Computed values

InBN₂ (P6̄m2)
functional: rev-vdW-DF2
cell volume per atom: 15.2 Å³/atom

molybdenum(VI) oxide (MoO₃) (Cmcm), -0.8% (010) biaxial strain
functional: rev-vdW-DF2
cell volume per atom: 12.7 Å³/atom
experimental value: unstrained MoO3 (Pnma): volume = 12.68 Å³/atom (293 K, diffraction)

Ga₂TeSe (P3̄m1), +3.6% (0001) biaxial strain
functional: PET-OMAD-S+D3(BJ) (machine-learned potential)
cell volume per atom: 26.7 Å³/atom

Ba₂CoS₂Br₂ (I4/mmm), AFM, alternating (001) planes
functional: DFT-PBE
cell volume per atom: 28.0 Å³/atom